Computed values

1. MnCoCd2 in P4/mmm: HSE06 density of states within about 0.2 eV of the Fermi level 0.315 states/eV per atom, spin polarisation near the Fermi level -27.53 %, largest spin moment on one atom 4.338 μB
2. BiIn2TiTe6 in Cm: rev-vdW-DF2 energy of formation -0.3 eV per atom
3. Co4N in Pm-3m, +2.25% biaxial strain in the (001) plane, other dimensions held: PBEsol density of states within about 0.2 eV of the Fermi level 1.358 states/eV per atom, spin polarisation near the Fermi level -81.00 %, largest spin moment on one atom 1.938 μB, energy relative to the unstrained cell 16.72 meV/atom, mean in-plane stress, positive in tension 12.02 GPa [experiment: Co4N (Pm-3m): ordered moment 1.43 μB (film, for Co, 300 K, XMCD)]
4. Rh3Ga in Fm-3m: LDA (VWN) net moment 0.0 μB per atom
5. C6H8I4Hg2N2 in P-1: r²SCAN+D3(BJ) energy of formation -0.2 eV per atom
6. TiP-type HfAs in P63/mmc: PBEsol volume 19 Å³ per atom
7. LaYLu2O6 in P4/mmm: SCAN mean electron mass 0.71 electron masses
8. Ti2Nb2Ge3 in R-3m: rMS-RPBEl (remark: doubtful: it includes the strain energy of another functional's geometry) energy of formation -0.3 eV per atom